r²SCAN+rVV10 run on Hg3Bi4Sb2 (C2/m, #12) finished: calculated band gap = 0.00 eV
r²SCAN run on LaNbSi (P4/nmm) finished: calculated band gap = 0.00 eV
HSE run on wurtzite-stannite Cu2CdSiS4 finished: calculated band gap = 2.38 eV [measured: band gap = 2.45 eV (wurtz-stannite, 300 K, indirect)]
r²SCAN run on MgInGaO4 (Imma, #74) finished: calculated band gap = 2.51 eV
r²SCAN run on Y2Mn2Co15 (R-3m, #166) finished: calculated band gap = 0.00 eV
HSE run on Cs3AlTe3 (P21/c, #14) finished: calculated band gap = 3.07 eV
HSE run on AlSiSe (R-3m, #166) finished: calculated band gap = 1.92 eV
HSE run on Te2O3F2 (P-1, #2) finished: calculated band gap = 4.66 eV
HSE run on SF6 (C2/m) finished: calculated band gap = 9.20 eV
HSE run on Gd3InO6 (R-3, #148) finished: calculated band gap = 4.98 eV
r²SCAN+U run on defect chalcopyrite CdGa2S4 finished: calculated band gap = 2.73 eV [measured: band gap = 3.44 eV]
HSE run on scheelite SrWO4 (I41/a, #88) finished: calculated band gap = 6.07 eV
HSE run on ZnAlSbTe (R3m, #160) finished: calculated band gap = 2.05 eV
HSE run on Ca2RuIrO6 (P21/c, #14) finished: calculated band gap = 0.74 eV
HSE run on CsK2Ag3As2 (R-3m, #166) finished: calculated band gap = 1.65 eV
HSE run on KNa2YBr6 (R3, #146) finished: calculated band gap = 5.79 eV
G0W0 with spin-orbit coupling run on ordered Ga0.5Al0.5Sb (R3m, #160) finished: calculated band gap = 0.98 eV
HSE run on MgAl2S4 (Fd-3m) finished: calculated band gap = 3.49 eV [measured: MgAl2S4 (Pnma): band gap = 4.33 eV (single crystal, 13 K, optical absorption)]
HSE run on Li2MgH4 (Pbam) finished: calculated band gap = 4.57 eV
r²SCAN+rVV10 run on NaInO2 (R-3m, #166) finished: calculated band gap = 2.70 eV [measured: band gap = 3.9 eV (rhombohedral delafossite, powder, diffuse reflectance spectroscopy)]
r²SCAN run on kesterite Cu2BeSnSe4 finished: calculated band gap = 0.47 eV
an optimally tuned hybrid with spin-orbit coupling run on As4S4 (C2/c, #15) finished: calculated band gap = 2.82 eV [measured: As4S4 (realgar, P21/c): optical gap = 2.4 eV (photoconductivity)]
r²SCAN+U+rVV10 run on σ-Ni2P2O7 finished: calculated band gap = 4.23 eV
HSE run on Ag2B2Te3S (C2, #5) finished: calculated band gap = 1.61 eV